DFT results

When Cl9 La2 Lu1 (Cmcm) is calculated with HSE06, the calculated band gap Eg is 5.2 eV. We ran HSE06 on Au1 Pb4 Rb3 (Pmmn) and found that its calculated band gap Eg is 0.7 eV. We ran r²SCAN+rVV10 on H4 O4 P2 Sr1 (C2/c) and found that its calculated band gap Eg is 5.9 eV. We ran r2SCAN on Ca1 Fe2 O5 Sr1 (P4/mmm) and found that its calculated band gap Eg is 1.3 eV. We ran r2SCAN on Ga1 Mn1 Pt1 (Ima2) and found that its calculated band gap Eg is 0.0 eV. We ran PBE on Mg5As2O10 (P-1) and found that its calculated band gap Eg is 3.0 eV. When SnI3 (R-3) is calculated with HSE06, the calculated band gap Eg is 0.8 eV. Experiment gives Ba2 Bi1 La1 O6 (C2/m) an optical gap of 1.77 eV (monoclinic double perovskite, powder, diffuse reflectance). When Ba2 Bi1 La1 O6 (C2/m) is calculated with HSE06, the calculated band gap Eg is 3.5 eV. When Ba2 Br5 Tl1 (I4/mcm) is calculated with HSE06, the calculated band gap Eg is 4.5 eV. When Ag1 Ba2 O6 Re1 (R-3) is calculated with HSE06, the calculated band gap Eg is 2.6 eV. We ran r²SCAN+rVV10 on I1 Lu1 O1 (Amm2) and found that its calculated band gap Eg is 2.9 eV. We ran HSE06 on I1 O1 Ti1 (Pmmn) and found that its calculated band gap Eg is 1.6 eV. When Li2MgCdP2 (P-4m2) is calculated with HSE06, the calculated band gap Eg is 2.1 eV. When Cl5 Ti2 (Cm) is calculated with r²SCAN+U+rVV10, the calculated band gap Eg is 0.4 eV. We ran HSE06 on Ba2 Hg1 Pb1 (Fm-3m) and found that its calculated band gap Eg is 0.1 eV. We ran GW (G₀W₀@HSE06) on As1 Ba1 F1 Zn1 (P4/nmm) (start: HSE06) and found that its calculated band gap Eg is 1.6 eV. When Br6 Cs3 Sb1 (Fm-3m) is calculated with HSE06, the calculated band gap Eg is 3.6 eV. We ran r²SCAN+rVV10 on Fe1 Rb1 Te2 (I-4m2) and found that its calculated band gap Eg is 0.3 eV. In the lab, HgSe (F-43m) shows a band gap of 0.0 eV (zero-gap material). When cinnabar-type HgSe is calculated with r²SCAN+rVV10, the calculated band gap Eg is 1.0 eV. We ran HSE06 on Ac1 O4 P1 (P6_222) and found that its calculated band gap Eg is 6.6 eV. When P5 S3 U4 (I4mm) is calculated with r2SCAN, the calculated band gap Eg is 0.0 eV. Measurements on Ag2 O4 W1 (Fd-3m) find a band gap of 3.21 eV (powder, diffuse reflectance). We ran HSE06 on Ag2 O4 W1 (Pbam) and found that its calculated band gap Eg is 1.8 eV. We ran HSE06 on Cl4 Cs1 Hg1 Li1 (Ama2) and found that its calculated band gap Eg is 4.5 eV. When Cs3RbPb4 (Pmn21) is calculated with HSE06, the calculated band gap Eg is 0.9 eV. When Lu2 Pt2 Y1 (P4/mbm) is calculated with r2SCAN, the calculated band gap Eg is 0.0 eV. As measured, Ba1 N1 O2 Ta1 (Pm-3m) has an optical gap of 1.9 eV (powder, optical absorption edge). We ran an optimally tuned hybrid with spin-orbit coupling on Ba1 N1 O2 Ta1 (Pmc2_1) and found that its calculated band gap Eg is 2.7 eV. When KNaAl2S4 (I-4) is calculated with HSE06, the calculated band gap Eg is 4.6 eV. When MgCdTe2 (P-4m2) is calculated with r²SCAN+rVV10, the calculated band gap Eg is 2.0 eV. When Co1 Cr1 O6 Sm2 (P2_1/c) is calculated with r2SCAN (remark: 4f levels left out), the calculated band gap Eg is 1.3 eV. We ran r2SCAN on Ag2 Ba1 Ge2 (I4/mmm) and found that its calculated band gap Eg is 0.0 eV. When La2 Mg1 O6 Pd1 (R-3) is calculated with r²SCAN+rVV10, the calculated band gap Eg is 2.2 eV. When Si1 Te3 Y1 (P2_1/c) is calculated with r²SCAN+rVV10, the calculated band gap Eg is 1.5 eV.